First-principles data

We ran r²SCAN on Mg1 Pb3 S4 (R-3m, rhombohedral) and found that its lattice parameter a is 4.069 Å, its unit-cell edge length c is 40.72 Å, its density ρ is 6.605 g/cm³ and its mean nearest-neighbor separation is 2.864 Å. We ran r²SCAN on B7 N1 P6 (I-4m2, tetragonal) (ε_biax = +1.5% in the (001) plane) and found that its lattice parameter a is 3.177 Å, its unit-cell edge length c is 30.64 Å, its density ρ is 2.959 g/cm³, its mean nearest-neighbor separation is 1.920 Å, its min. B–1NN distance is 1.803 Å and its longest B–X distance (X = first-shell neighbor) is 1.953 Å. We ran r²SCAN on As1 Br2 Pb4 Sb1 (I-4m2, tetragonal) (ε_biax = +4.5% in the (001) plane) and found that its lattice parameter a is 6.619 Å, its unit-cell edge length c is 12.88 Å, its density ρ is 6.973 g/cm³, its mean nearest-neighbor separation is 3.013 Å, its min. As–1NN distance is 2.815 Å and its longest As–X distance (X = first-shell neighbor) is 3.317 Å. When Pt2Cu3Al5 (P4/mmm) is calculated with r²SCAN, the lattice parameter a is 3.090 Å, the unit-cell edge length c is 14.22 Å, the density ρ is 8.749 g/cm³, the mean nearest-neighbor separation is 2.595 Å, the min. Al–1NN distance is 2.576 Å and the longest Al–X distance (X = first-shell neighbor) is 3.090 Å. When Ti4RuFe3 (I4/mmm) is calculated with r²SCAN, the lattice parameter a is 4.210 Å, the unit-cell edge length c is 23.83 Å, the density ρ is 7.238 g/cm³, the mean nearest-neighbor separation is 2.569 Å, the min. Ru–1NN distance is 2.591 Å and the longest Ru–X distance (X = first-shell neighbor) is 2.593 Å. When F2 Mn1 S6 (C2/m, monoclinic) is calculated with r2SCAN+rVV10, the lattice parameter a is 8.937 Å, the lattice constant b is 10.46 Å, the unit-cell edge length c is 3.545 Å, the density ρ is 2.858 g/cm³, the mean nearest-neighbor separation is 2.088 Å and the β (conventional cell) is 90.33 degrees. We ran r²SCAN on Cu1 Pt7 (Fm-3m, cubic) and found that its lattice parameter a is 7.812 Å, its density ρ is 19.91 g/cm³ and its mean nearest-neighbor separation is 2.762 Å. In experiments on it, a = 7.789 Å (diffraction) and the density is 19.958 g/cm³ (kitagohaite, Ca7Ge type, calculated from X-ray cell). We ran HSE06 on MgZn3Hg2Te6 (C2) and found that its lattice parameter a is 6.304 Å, its lattice constant b is 19.10 Å, its unit-cell edge length c is 6.325 Å, its density ρ is 6.049 g/cm³, its mean nearest-neighbor separation is 2.706 Å and its β (conventional cell) is 90.02 degrees. When Er1 Fe2 Mn4 Sn6 (Cmm2, orthorhombic) is calculated with PBE, the lattice parameter a is 5.436 Å, the lattice constant b is 9.456 Å and the unit-cell edge length c is 8.972 Å. We ran PBEsol on Gd1 Ge2 Mn1 Ru1 (I-4m2, tetragonal) (ε_biax = +2% in the (001) plane) and found that its lattice parameter a is 4.087 Å, its unit-cell edge length c is 10.39 Å, its density ρ is 8.774 g/cm³, its mean nearest-neighbor separation is 2.583 Å, its min. Gd–1NN distance is 3.155 Å and its longest Gd–X distance (X = first-shell neighbor) is 3.305 Å. When vacancy-ordered double perovskite Rb2TeBr6 (Fm-3m) is calculated with r²SCAN, the lattice parameter a is 10.86 Å, the density ρ is 4.032 g/cm³ and the mean nearest-neighbor separation is 2.964 Å. Experiment gives it a = 10.774 Å (synchrotron powder X-ray diffraction). When Hf1 O2 Se2 Zr1 (Pmm2, orthorhombic) (under an applied pressure of 4 GPa) is calculated with PBEsol, the lattice parameter a is 3.890 Å, the lattice constant b is 3.899 Å, the unit-cell edge length c is 7.446 Å, the density ρ is 6.758 g/cm³, the mean nearest-neighbor separation is 2.197 Å and the min. Hf–1NN distance is 1.959 Å.